DFT results

* MnCoPtNi (Pmmm), +4.5% biaxial strain in the (001) plane: r²SCAN net spin moment 1.73 μ_B/atom
* NiFe (R-3m): r²SCAN net spin moment 1.77 μ_B/atom [measured: Fe0.5Ni0.5 (alloy, Fm-3m): saturation moment per atom = 1.69 μB (experimental value quoted from Swartzendruber et al.)]
* IrCo₅ (Cmmm), uniaxial strain ε = -1% along [100]: GGA-PBEsol net spin moment 1.32 μ_B/atom
* LiMn₆Ag₂F₁₈ (P321): r²SCAN net spin moment 1.00 μ_B/atom
* MnMoP₂ (P-6m2), at a pressure of 3 GPa: LDA net spin moment 0.00 μ_B/atom
* KLuFe₆O₈ (R-3): PBE+U net spin moment 0.00 μ_B/atom
* FeCo₃ (Pmmm): r²SCAN net spin moment 2.00 μ_B/atom
* CuCrO₂ (C2/m), -0.5% isotropic strain within the (001) plane: HSE06 net spin moment 0.00 μ_B/atom